At the r2SCAN level, VH2 (vanadium dihydride) [No. 139] shows a largest local moment of 1.32 Bohr magnetons, a volume magnetization μ_0M of 0.00 T, a magnitude of the spin polarisation P at the Fermi energy of 0.00 % and a magnetic energy difference ΔE = E_other − E_FM (lowest-energy other order) of -143 meV per magnetic atom.
According to r²SCAN+U, Li3FeSiO5 [No. 33] has a largest local moment of 3.73 Bohr magnetons, a volume magnetization μ_0M of 0.00 T and a magnetic energy difference ΔE = E_other − E_FM (lowest-energy other order) of -164 meV per magnetic atom.
According to r2SCAN, Zr2Co2Zn intermetallic [No. 71] has a largest local moment of 0.93 Bohr magnetons, a volume magnetization μ_0M of 0.00 T, a magnitude of the spin polarisation P at the Fermi energy of 0.00 % and a magnetic energy difference ΔE = E_other − E_FM (lowest-energy other order) of -7 meV per magnetic atom.
According to r2SCAN, the samarium iron aluminum sulfide Sm3FeAlS7 [No. 173] (remark: 4f moments left out) has a largest local moment of 3.34 Bohr magnetons, a volume magnetization μ_0M of 0.00 T and a magnetic energy difference ΔE = E_other − E_FM (lowest-energy other order) of -56 meV per magnetic atom.
At the r²SCAN+U+rVV10 level, CaMo2O4 [Fd-3m] shows a largest local moment of 1.76 Bohr magnetons, a volume magnetization μ_0M of 0.00 T and a magnetic energy difference ΔE = E_other − E_FM (lowest-energy other order) of -88 meV per magnetic atom.
At the r2SCAN level, the cesium nitride CsN2 [No. 71] shows a largest local moment of 0.09 Bohr magnetons, a volume magnetization μ_0M of 0.00 T and a magnitude of the spin polarisation P at the Fermi energy of 0.00 %.
According to HSE06, beta-ferric oxide has a largest local moment of 4.01 Bohr magnetons and a volume magnetization μ_0M of 0.00 T. Experimentally, Fe2O3 (Ia-3) has an ordered moment of 3.65 μB (for Fe, 10 K, neutron powder diffraction). Experimentally, Fe2O3 (maghemite (γ)) has a saturation magnetisation of 0.54 T (298 K).
At the PBEsol level, Fe7Al12 intermetallic [No. 2] shows a largest local moment of 1.57 Bohr magnetons, a volume magnetization μ_0M of 0.00 T, a magnitude of the spin polarisation P at the Fermi energy of 0.00 % and a magnetic energy difference ΔE = E_other − E_FM (lowest-energy other order) of -4 meV per magnetic atom.
According to r2SCAN, HoMn6Sn6 intermetallic [No. 191] (remark: 4f moments left out; the magnetic order is undecided) has a largest local moment of 3.64 Bohr magnetons, a volume magnetization μ_0M of 0.00 T, a magnitude of the spin polarisation P at the Fermi energy of 0.00 % and a magnetic energy difference ΔE = E_other − E_FM (lowest-energy other order) of -3 meV per magnetic atom. In experiments on it, the ordered moment is 8.43 μB (for Ho, quoted experimental value) and the saturation moment per atom is 0.2538 μB (4.2 K, high-field free-powder magnetisation).
According to r²SCAN+U, K2Cu(CO3)2 [No. 43] has a largest local moment of 0.69 Bohr magnetons, a volume magnetization μ_0M of 0.08 T and a magnetic energy difference ΔE = E_other − E_FM (lowest-energy other order) of 1 meV per magnetic atom.
According to r²SCAN+U, Cu2FeO2(BO3) [No. 14] has a largest local moment of 4.00 Bohr magnetons, a volume magnetization μ_0M of 0.00 T and a magnetic energy difference ΔE = E_other − E_FM (lowest-energy other order) of -40 meV per magnetic atom.
At the r²SCAN+U level, CuMn2(PO4)2 [No. 14] shows a largest local moment of 4.16 Bohr magnetons, a volume magnetization μ_0M of 0.00 T and a magnetic energy difference ΔE = E_other − E_FM (lowest-energy other order) of -28 meV per magnetic atom.
According to r2SCAN, wolframite-type MnMoO4 [P2/c] has a largest local moment of 3.96 Bohr magnetons, a volume magnetization μ_0M of 0.00 T and a magnetic energy difference ΔE = E_other − E_FM (lowest-energy other order) of -35 meV per magnetic atom.
According to r2SCAN, the cerium iron boride CeFe4B4 [No. 86] has a largest local moment of 1.50 Bohr magnetons, a volume magnetization μ_0M of 0.00 T, a magnitude of the spin polarisation P at the Fermi energy of 0.00 % and a magnetic energy difference ΔE = E_other − E_FM (lowest-energy other order) of -30 meV per magnetic atom.
According to r²SCAN+U, the cerium aluminum vanadium oxide Ce2AlVO6 [No. 14] (remark: the magnetic order is undecided) has a largest local moment of 1.50 Bohr magnetons, a volume magnetization μ_0M of 0.41 T and a magnetic energy difference ΔE = E_other − E_FM (lowest-energy other order) of 1 meV per magnetic atom.
According to r2SCAN, MnTi2S6 [P-3m1] (remark: the magnetic order is undecided) has a largest local moment of 3.06 Bohr magnetons, a volume magnetization μ_0M of 0.20 T and a magnetic energy difference ΔE = E_other − E_FM (lowest-energy other order) of 0.0 meV per magnetic atom.